DFT results

CdSnO3 [R32] was studied in HSE06@PBE, where its calculated VBM–CBM gap equals 2.04 eV. In the lab, CdSnO3 (Pnma) shows a band gap of 3.0 eV (powder).

ordered ZnIn0.5Al1.5O4 [R-3m] (under 8 GPa) was studied in HSE06, where its calculated VBM–CBM gap equals 4.80 eV.

Within LAK, NbWS4 [P-6m2] (-1% biaxial strain in the (0001) plane) is found to have a calculated VBM–CBM gap of 0.00 eV.

Cr2TiS4 [C2/m] (-1% uniaxial strain parallel to [001]) was studied in HSE06, where its calculated VBM–CBM gap equals 0.00 eV.